Li2 Ti6 Zn1 (I4/mmm) / r2SCAN+rVV10 / mean atomic volume: 17.1 Å^3/atom
FeSb2C6O6F12 (P4/mnc) / r2SCAN+U+rVV10 / mean atomic volume: 14.2 Å^3/atom
Li2 S3 Ti1 (P1̄) / DFT-r2SCAN / mean atomic volume: 16.4 Å^3/atom
Bi1 O6 Sb3 (P2₁) / r2SCAN+rVV10 / mean atomic volume: 16.5 Å^3/atom
C2 Sc1 V1 (P6̄m2) / DFT-r2SCAN / mean atomic volume: 10.7 Å^3/atom
Se2 Sn2 Ta1 (Fmm2) / rev-vdW-DF2 / mean atomic volume: 24.3 Å^3/atom
Sn3As2 (R-3m) / vdW-DF3-opt2 / mean atomic volume: 25.9 Å^3/atom
Hg2 I2 Mg2 Te3 (I4̄m2) / r2SCAN+rVV10 / mean atomic volume: 36.4 Å^3/atom
Cs4 Cu6 O5 (P6̄2c) / r2SCAN+U / mean atomic volume: 21.5 Å^3/atom
goethite (FeO(OH)) (Pnma) / r2SCAN+rVV10 / mean atomic volume: 8.5 Å^3/atom [experimental value: volume = 8.63 Å³/atom (273 K, diffraction)]
Ca1 O6 Ta2 (P3̄1m) / DFT-r2SCAN / mean atomic volume: 13.3 Å^3/atom [experimental value: Ca1 O6 Ta2 (Pnma): volume = 12.41 Å³/atom (diffraction)]
Al1 Hg1 Sb1 Te1 (R3m) / DFT-r2SCAN / mean atomic volume: 32.1 Å^3/atom